First-principles data

We ran GGA-PBEsol on Ca2ZnNi2 [Immm] ((100) plane strained biaxially by +1.6%, remaining dimensions unchanged) and found that its electronic density of states near the Fermi level (within about 0.2 eV) is 0.522 states/eV per atom, its strain energy Es is 4.008 meV/atom and its average in-plane normal stress (+ tensile, − compressive) is 2.090 GPa.
When LaMn2Si2 [I4/mmm] is calculated with LAK, the electronic density of states near the Fermi level (within about 0.2 eV) is 0.486 states/eV per atom, the spin polarisation in the vicinity of the Fermi level is -52.25 % and the largest atomic spin magnetic moment is 3.959 μ_B. As measured, it has an ordered moment of 2.4 μB (for Mn, roughly, the total moment in a canted structure, at 2 K, by neutron diffraction).